Experimentally, unstrained La2NiO4 (Fmmm) has a density of 7.02 g/cm³ (powder, 298 K, from literature cell parameters, X-ray density). Experimentally, unstrained La2NiO4 (K2NiF4 type, I4/mmm) has a = 3.862, c = 12.667 Å. Calculations on HTT La2NiO4 ((001)-plane biaxial strain: -1%) with DFT-r2SCAN yield a lattice parameter a of 3.846 Å, a c lattice constant of 12.59 Å, a ρ of 7.145 g/cm³, a mean nearest-neighbour distance of 2.131 Å, a d_min(O–first shell) of 1.923 Å and a distance from O to its farthest first-shell neighbor of 2.347 Å. Calculations on Hf3ZrPd4Ge4 (Cm) (uniaxial [100] strain of -0.5%) with DFT-r2SCAN yield a lattice parameter a of 15.13 Å, a lattice parameter b of 4.282 Å, a c lattice constant of 7.398 Å, a ρ of 10.63 g/cm³, a mean nearest-neighbour distance of 2.611 Å and a d_min(Hf–first shell) of 2.719 Å. In the lab, unstrained Pd3Sn (Pm-3m) shows a = 3.978 Å (296 K, powder XRD). With DFT-r2SCAN, we obtain for L12 Pd3Sn (Pm-3m) ((111)-plane biaxial strain: +3%) a lattice parameter a of 4.054 Å, a ρ of 10.93 g/cm³, a mean nearest-neighbour distance of 2.814 Å, a d_min(Sn–first shell) of 2.814 Å, a distance from Sn to its farthest first-shell neighbor of 2.919 Å and a relative change in the (111) interplanar spacing of -2.603 %. Calculations on Ta2Nb5 (I4/mmm) ((001)-plane biaxial strain: +2%) with DFT-r2SCAN yield a lattice parameter a of 3.367 Å, a c lattice constant of 22.64 Å, a ρ of 10.69 g/cm³, a mean nearest-neighbour distance of 2.875 Å, a d_min(Nb–first shell) of 2.873 Å and a distance from Nb to its farthest first-shell neighbor of 2.880 Å. Calculations on Pt7Pd (Fm-3m) (at 12 GPa) with DFT-r2SCAN yield a lattice parameter a of 7.768 Å, a ρ of 20.86 g/cm³, a mean nearest-neighbour distance of 2.747 Å, a d_min(Pd–first shell) of 2.747 Å, a distance from Pd to its farthest first-shell neighbor of 2.747 Å and a relative change in volume ΔV/V_0 of -4.008 %. With DFT-r2SCAN, we obtain for Ag4Au4Al (Cm) ((001)-plane biaxial strain: -1%) a lattice parameter a of 12.02 Å, a lattice parameter b of 4.104 Å, a c lattice constant of 8.645 Å, a ρ of 13.50 g/cm³, a mean nearest-neighbour distance of 2.808 Å and a d_min(Ag–first shell) of 2.784 Å. Calculations on Mn3Al5 (Cmmm) with DFT-PBEsol yield a lattice parameter a of 7.520 Å, a lattice parameter b of 7.574 Å, a c lattice constant of 3.760 Å, a ρ of 4.648 g/cm³ and a mean nearest-neighbour distance of 2.589 Å. Calculations on Y5Ge2O12 (C2/m) (uniaxial [100] strain of -2.4%) with DFT-r2SCAN yield a lattice parameter a of 11.95 Å, a lattice parameter b of 5.782 Å, a c lattice constant of 7.237 Å, a ρ of 5.418 g/cm³, a mean nearest-neighbour distance of 2.063 Å and a d_min(Y–first shell) of 2.245 Å. Calculations on SrCaZr2O6 (Pmn21) with DFT-r2SCAN yield a lattice parameter a of 8.113 Å, a lattice parameter b of 5.821 Å, a c lattice constant of 5.698 Å, a ρ of 5.013 g/cm³ and a mean nearest-neighbour distance of 2.164 Å. Calculations on C22H24S2 (P-1) with HSE06+D3 yield a lattice parameter a of 4.530 Å, a lattice parameter b of 7.632 Å, a c lattice constant of 13.24 Å, a ρ of 1.302 g/cm³, a mean nearest-neighbour distance of 1.166 Å and a d_min(S–first shell) of 1.720 Å. With DFT-r2SCAN, we obtain for BaCoGa6 (P4/mmm) a lattice parameter a of 4.314 Å, a c lattice constant of 8.209 Å, a ρ of 6.681 g/cm³, a mean nearest-neighbour distance of 2.628 Å, a d_min(Co–first shell) of 2.505 Å and a distance from Co to its farthest first-shell neighbor of 2.505 Å. Measurements on ZrSe3 (P21/m) find a = 5.415, b = 3.753 Å (monoclinic quasi-1D ZrSe3, 300 K, powder XRD, on the paper's own axes). Calculations on ZrSe3 (P21/m) with HSE06+D3 yield a lattice parameter a of 5.400 Å, a lattice parameter b of 3.747 Å, a c lattice constant of 9.641 Å, a ρ of 5.631 g/cm³, a mean nearest-neighbour distance of 2.529 Å and a conventional unit cell angle β of 97.25 degrees. Calculations on Fe4Pd3Ni (I4/mmm) ((001)-plane biaxial strain: +0.8%) with DFT-PBEsol yield a lattice parameter a of 3.729 Å, a c lattice constant of 14.62 Å, a ρ of 9.821 g/cm³, a mean nearest-neighbour distance of 2.592 Å, a d_min(Pd–first shell) of 2.577 Å and a distance from Pd to its farthest first-shell neighbor of 2.647 Å. As measured, C6H6N4O2 (P-1) has a = 5.025, b = 7.098, c = 10.12 Å (single crystal, 153 K, single-crystal diffraction, on the paper's own axes). Calculations on C6H6N4O2 (P-1) ((100)-plane biaxial strain: +2%) with r2SCAN+D3(BJ) yield a lattice parameter a of 4.932 Å, a lattice parameter b of 7.166 Å, a c lattice constant of 10.12 Å, a ρ of 1.662 g/cm³, a mean nearest-neighbour distance of 1.151 Å and a d_min(N–first shell) of 1.012 Å. Calculations on HfTi3SiC2 (Cmcm) with DFT-r2SCAN yield a lattice parameter a of 3.181 Å, a lattice parameter b of 10.45 Å, a c lattice constant of 11.27 Å, a ρ of 6.634 g/cm³ and a mean nearest-neighbour distance of 2.208 Å. In experiments on P (molecular P4), the density is 1.82 g/cm³. Calculations on P (Pa-3) with r2SCAN+D3(BJ) yield a lattice parameter a of 6.542 Å, a ρ of 1.470 g/cm³, a mean nearest-neighbour distance of 1.891 Å and a minimum nearest-neighbour distance for P of 1.891 Å. Calculations on Pd2AuCuSn4 (P-3m1) with DFT-r2SCAN yield a lattice parameter a of 4.136 Å, a c lattice constant of 10.97 Å, a ρ of 9.693 g/cm³ and a mean nearest-neighbour distance of 2.701 Å. Calculations on IrCoRhAl4 (Amm2) ((001)-plane biaxial strain: -2%) with DFT-r2SCAN yield a lattice parameter a of 4.064 Å, a lattice parameter b of 5.582 Å, a c lattice constant of 8.457 Å, a ρ of 7.998 g/cm³, a mean nearest-neighbour distance of 2.485 Å and a d_min(Al–first shell) of 2.443 Å. Calculations on MgHf2Ni9 (P4/mmm) ((001)-plane biaxial strain: +2.4%) with DFT-r2SCAN yield a lattice parameter a of 3.756 Å, a c lattice constant of 10.63 Å, a ρ of 10.07 g/cm³, a mean nearest-neighbour distance of 2.567 Å, a d_min(Ni–first shell) of 2.542 Å and a distance from Ni to its farthest first-shell neighbor of 2.656 Å. When Kr (solid, Fm-3m) at ambient pressure is measured, the density is 2.8 g/cm³. Calculations on Kr (Im-3m) (at 2 GPa) with HSE06+D3 yield a lattice parameter a of 4.261 Å, a ρ of 3.598 g/cm³ and a mean nearest-neighbour distance of 3.690 Å. Experimentally, In2S3 (β, I41/amd) has a density of 4.61 g/cm³. Calculations on In2S3 (Cc) with DFT-HSE06 yield a lattice parameter a of 12.22 Å, a lattice parameter b of 7.005 Å, a c lattice constant of 7.431 Å, a ρ of 4.042 g/cm³, a mean nearest-neighbour distance of 2.455 Å and a conventional unit cell angle β of 122.7 degrees. Calculations on Bi6O8S (R-3) with DFT-r2SCAN yield a lattice parameter a of 6.851 Å, a c lattice constant of 20.41 Å, a ρ of 8.488 g/cm³ and a mean nearest-neighbour distance of 2.189 Å. With DFT-r2SCAN, we obtain for Ag2Cu2Al (Imm2) a lattice parameter a of 2.887 Å, a lattice parameter b of 3.492 Å, a c lattice constant of 14.29 Å, a ρ of 8.527 g/cm³, a mean nearest-neighbour distance of 2.643 Å and a d_min(Al–first shell) of 2.584 Å. With DFT-r2SCAN, we obtain for CaYCo (Cmcm) (spins ferromagnetic) a lattice parameter a of 3.972 Å, a lattice parameter b of 21.96 Å, a c lattice constant of 3.877 Å, a ρ of 3.690 g/cm³ and a mean nearest-neighbour distance of 2.882 Å.